Ag3HfNaS4 (1 0 0) [P-43m] was studied in r²SCAN, where its ionization energy equals 4.36 eV.
Within r²SCAN, Eu2Ga3Mg [Cm] is found to have an elongation of the equilibrium shape of 1.15, a flatness of the equilibrium shape of 1.06, a share of the equilibrium shape on its main form of face of 19 %, a mean surface energy of the equilibrium shape of 0.836 J/m², a formation energy of a 5 nm particle of -0.351 eV per atom and a sphericity of the equilibrium shape of 0.94.
wurtz-stannite Ag2CdGeS4 was studied in HSE06, where its theoretical band gap equals 1.76 eV. As measured, Ag2CdGeS4 (Pna21) has a band gap of 2.32 eV (UV/vis/NIR diffuse reflectance).
Bi2S4Sr3Te2 [R-3m] was studied in the RPA on parting layers (on PBEsol's orbitals, with vdW-DF-cx's spacing and relaxation), where its exfoliation energy by the RPA equals 16.2 meV/Å².
AuSr2Zn [Amm2] was studied in r2SCAN+rVV10, where its theoretical band gap equals 0.00 eV.
P2Se6Sn [R3] was studied in HSE06, where its theoretical band gap equals 1.34 eV.
Within RPBE, Cu2Ge2La (1 0 3) [I4/mmm] is found to have an adsorption energy of whole N2 in RPBE of -0.13 eV.
AlAsO3 (aluminium arsenite) [R-3] was studied in r2SCAN+rVV10, where its formation energy equals -2.34 eV per atom.
Within r²SCAN, Sb3ScTe6 [R-3m] is found to have an electronic permittivity by r2SCAN of 21.27.
CoNiU [Imma] was studied in r²SCAN, where its density equals 13.99 g/cm³, its energy above competing phases equals 55 meV/atom and its states at Fermi level equals 0.88 per eV per atom.
Within r²SCAN, ZrCuZn5 [P4/mmm] is found to have a volume of 15.8 Å³ per atom.
Within r2SCAN+rVV10, InTe2 (0 0 1) [Cmcm] is found to have a work function of 4.42 eV.
Within r2SCAN+rVV10, ordered ZnTe0.8S0.2 [Imm2] is found to have a bulk modulus of 56 GPa.
Within r2SCAN+D4, Se3Y [Cmcm] is found to have a volume of 23.2 Å³ per atom.
Within r²SCAN, Br3InMg [Pnma] is found to have an electronic permittivity by r2SCAN of 4.53.
Within r²SCAN, NaCl-type lanthanum monophosphide (1 0 0) is found to have an adsorption energy of whole H2 in r2SCAN of -0.09 eV.
Ge2Y (0 1 0) [Cmmm] was studied in r²SCAN, where its surface energy equals 0.58 J/m².
O6Sr2TaTm (1 1 1) [P2_1/c] was studied in r²SCAN, where its surface energy equals 1.33 J/m².
InS3Si [P-31m] was studied in r2SCAN+rVV10, where its binding energy of a hydrogen-like donor equals 30.8 meV, its orbital radius of a hydrogen-like donor equals 22.4 Å and its static permittivity that screens a point charge equals 10.6.
Bi8Ge7TcTe20 [P1] was studied in r2SCAN+rVV10, where its largest atomic moment equals 3.34 μB, its magnetisation equals 0.00 T and its lead of parallel spins over the best other order equals -12 meV per magnetic atom.
Within r²SCAN, H in an interstitial position in Ca2Ga3 [Fdd2] is found to have a binding energy of one added H atom of 0.22 eV, a volume that one added H atom takes up of 2.0 Å³ and a change of the cell's net moment with one H atom added of 0.00 μB.
Within r²SCAN, LaO9V3 [P2_1/m] is found to have a formation energy of -2.84 eV per atom.
Within RPBE, GeS5Sc5 (0 1 0) [C2/m] is found to have an adsorption energy of O by RPBE of -0.27 eV, an adsorption energy of CO by RPBE of -0.45 eV and an adsorption energy of O less that of CO by RPBE of 0.18 eV.
Within PBEsol, C2TiV [R-3m] is found to have a shear modulus of 218 GPa and a Young's modulus of 526 GPa.